[HSE] Sc6AsSe3 [P21/m]: computed energy gap = 0.00 eV
[r²SCAN] Bi8PtSi7O28 [No. 1] (remark: the magnetic order is undecided): magnetization M = 0.05 μ_B/atom
[r²SCAN0] Ba8ScZr7O24 [No. 221]: magnetization M = 0.03 μ_B/atom
[r²SCAN+rVV10] Tl2Cu2Hf3Se8 [No. 12]: magnetization M = 0.00 μ_B/atom
[r²SCAN+rVV10] lead cobalt tungstate [No. 12]: calculated density = 9.96 g/cm^3, formation energy with respect to competing phases = 17 meV atom⁻¹, cohesive energy = 5.39 eV atom⁻¹
[r²SCAN+rVV10] AgAlP2Se6 [P312]: calculated density = 4.66 g/cm^3, formation energy with respect to competing phases = 5 meV atom⁻¹, cohesive energy = 3.39 eV atom⁻¹
[r²SCAN] chalcopyrite AgGaSe2 [I-42d] (remark: no self-trapped carrier was found): stabilisation energy of the self-trapped hole relative to the delocalised hole = 0.00 eV
[r²SCAN] Pt2TiSi [No. 62]: calculated density = 12.74 g/cm^3, formation energy with respect to competing phases = 80 meV atom⁻¹, cohesive energy = 6.09 eV atom⁻¹, electronic DOS g(EF) = 0.35 per eV per atom
[r²SCAN] AsTe [No. 225], (210) surface plane: molecular NH3 adsorption energy (DFT, r2SCAN) = -0.19 eV
[HSE] CuAl3P2Se2 [P-4m2]: computed energy gap = 1.89 eV
[r²SCAN+U+rVV10] Gd2MoO6 [C2/c] (remark: the magnetic order is undecided): magnetization M = 0.00 μ_B/atom
[HSE] Ca23AgHf4O32 [No. 10]: computed energy gap = 1.35 eV
[r²SCAN] K3NaW2O8 [No. 15], neutral oxygen vacancy: change in total cell magnetization due to one vacancy = 0.00 Bohr magnetons
[r²SCAN+rVV10] CuRuO4 [No. 65]: magnetization M = 0.00 μ_B/atom
[r²SCAN] HfPdCuIn [No. 216]: shear modulus μ = 43 GPa, elastic modulus = 118 GPa
[G₀W₀@r²SCAN] Sr2PdO3 [No. 71], start: r²SCAN: minimum over k of Ec(k) − Ev(k) in r2SCAN-based G0W0 = 2.55 eV, G₀W₀/r²SCAN gap difference Eg(direct) − Eg(fundamental) = 0.39 eV
[r²SCAN] Y3AlO6 [Cmc21]: ε_elec from r2SCAN = 3.69
[the study of adsorption in HSE06 (starting from r²SCAN's structures)] Sm2C2Te [No. 15], (101) surface plane: HSE06 adsorption energy of H = -0.02 eV
[derived from a search for surface states (r²SCAN)] cubic BaSnO3 [Pm-3m]: surface-to-bulk band gap ratio (semilocal DFT) = 35 %
[r²SCAN] Ru3Os [No. 194]: mean atomic volume = 13.6 Å³ per atom
[r²SCAN] TaPt2 [Cmcm], (001) surface: vacuum work function = 4.96 eV
[r²SCAN] Ni15Zn4Al [No. 123], (115) surface plane: r²SCAN adsorption energy of H2O = -0.40 eV, r²SCAN adsorption energy of NH3 = -0.76 eV, r²SCAN relative adsorption energy ΔΔE_ads(H2O − NH3) = 0.363 eV
[r²SCAN] cubic perovskite BaMoO3, neutral oxygen vacancy: change in total cell magnetization due to one vacancy = 0.00 Bohr magnetons
[HSE] CaWO4 [P2/c]: computed minimum direct band gap = 5.30 eV, computed SOC-corrected band gap = 5.06 eV, calculated density = 6.16 g/cm^3, formation energy with respect to competing phases = 26 meV atom⁻¹; vs measured: CaWO4 (scheelite, I41/a): density = 6.062 g/cm³
[r²SCAN] Sc4Ni3Ga [No. 166], (11-20) surface plane (remark: on (11−20), with the saddle 0.43 eV below the gas): DFT-r2SCAN reaction barrier for NH3 dissociation starting from the free molecule and clean surface = 0.00 eV
[r²SCAN] Ti3AgN [No. 63]: E_form = -0.84 eV atom⁻¹
[r²SCAN+rVV10] Rb3NaPb4 [No. 63]: shear modulus μ = 7 GPa, elastic modulus = 18 GPa
[r²SCAN] NiGe64 [No. 166]: E_form = 0.02 eV atom⁻¹
[GGA-PBEsol] niccolite (nickel monoarsenide), (20-21) surface plane, no spin: E_surf = 0.98 J/m2
[r²SCAN+rVV10] potassium trithiotellurite [No. 62]: mean atomic volume = 28.2 Å³ per atom; vs measured: K2TeS3 (P21/c): volume = 31.75 Å³/atom (293 K, diffraction)
[HSE] LuYO2(O2) [No. 8]: computed minimum direct band gap = 5.93 eV, computed SOC-corrected band gap = 5.82 eV
[r²SCAN] Ru63Cu [Fmm2]: calculated density = 12.38 g/cm^3, formation energy with respect to competing phases = 16 meV atom⁻¹, cohesive energy = 6.24 eV atom⁻¹, electronic DOS g(EF) = 0.79 per eV per atom